Simulation summary

Within HSE06 hybrid DFT, RhAuIn4 (P4/mmm) (remark: doubtful: it includes the strain energy of another functional's geometry) is found to have a formation energy per atom of -0.38 eV atom⁻¹. cesium manganese bromide (CsMnBr3) (P6_3/mmc) was studied in SOGGA (remark: not the ground state), where its formation energy per atom equals -1.31 eV atom⁻¹. Within r2SCAN+SOC, Pt5Cu2Ga intermetallic (Pbam) (remark: doubtful: it includes the strain energy of another functional's geometry) is found to have a formation energy per atom of -0.29 eV atom⁻¹. Within r2SCAN meta-GGA, Mg3PtPd2Ga3 (P-62m) is found to have a formation energy per atom of -0.64 eV atom⁻¹. Within DFT-LDA, HfTiAu2 intermetallic (C2/m) (remark: doubtful: it includes the strain energy of another functional's geometry) is found to have a formation energy per atom of -0.44 eV atom⁻¹. Within optPBE-vdW, Al6Cu3LiNi2Y6 (P-6) (remark: doubtful: it includes the strain energy of another functional's geometry) is found to have a formation energy per atom of -0.49 eV atom⁻¹. YZr5In6 intermetallic (Immm) was studied in r2SCAN+D3(BJ)-ATM (remark: doubtful: it includes the strain energy of another functional's geometry), where its formation energy per atom equals -0.46 eV atom⁻¹. Within DFT (PBEsol), sodium actinium telluride (NaAcTe2) (R-3m) is found to have a formation energy per atom of -1.35 eV atom⁻¹. palladium silicide (Pd3Si4) (C2/m) was studied in r2SCAN meta-GGA, where its formation energy per atom equals -0.28 eV atom⁻¹. Within DFT (PBEsol), TiCu2Ag6 intermetallic (Immm) is found to have a formation energy per atom of 0.12 eV atom⁻¹. Sr2NiCu intermetallic (R3m) was studied in MACE-MPA-0 (machine-learned potential), where its formation energy per atom equals -0.10 eV atom⁻¹. zirconium titanium arsenide (ZrTiAs2) (P-3m1) was studied in SG4 (remark: doubtful: it includes the strain energy of another functional's geometry), where its formation energy per atom equals -1.10 eV atom⁻¹. Within GAM, ScPt3Al2 intermetallic (P6_3/mmc) (remark: doubtful: it includes the strain energy of another functional's geometry) is found to have a formation energy per atom of -0.82 eV atom⁻¹. BaN2O4SrTa2 (Cm) was studied in SCAN (remark: doubtful: it includes the strain energy of another functional's geometry), where its formation energy per atom equals -2.67 eV atom⁻¹. Within PET-OMat-S (machine-learned potential), praseodymium manganese germanide (PrMn2Ge2) (I4/mmm) is found to have a formation energy per atom of -0.48 eV atom⁻¹. Ti4Mo3 intermetallic (Cm) was studied in DFT-LDA (remark: doubtful: it includes the strain energy of another functional's geometry), where its formation energy per atom equals -0.10 eV atom⁻¹. Within DFT (PBEsol), BaNiGa2 intermetallic (R-3m) is found to have a formation energy per atom of -0.41 eV atom⁻¹. A free-standing 2D crystal of chromium aluminum selenide (CrAlSe3) (P2_1/m) (1 monolayer) was studied in revTPSS (remark: doubtful: it includes the strain energy of another functional's geometry), where its formation energy per atom equals -0.68 eV atom⁻¹. In experiments on BaO (Fm-3m), the formation enthalpy is -548.2 kJ/mol (298 K, Kubaschewski thermochemical tables). rock-salt BaO (Fm-3m) was studied in SevenNet-l3i5+D3(BJ) (machine-learned potential), where its formation energy per atom equals -2.63 eV atom⁻¹. Ta2W3Mo2 (R-3m) was studied in BLYP (remark: doubtful: it includes the strain energy of another functional's geometry), where its formation energy per atom equals -0.09 eV atom⁻¹. scandium nickel tin germanide (Sc4Ni6Sn3Ge) (Pm) was studied in r2SCAN meta-GGA, where its formation energy per atom equals -0.62 eV atom⁻¹. Within PET-OMat-S (machine-learned potential), TaRhCoZn (I-4m2) is found to have a formation energy per atom of -0.37 eV atom⁻¹. Within DFT (PBEsol), As2BaSb (C2/m) is found to have a formation energy per atom of -0.63 eV atom⁻¹. Within DFT (PBEsol), CaAu5Ga2 (Immm) is found to have a formation energy per atom of -0.38 eV atom⁻¹.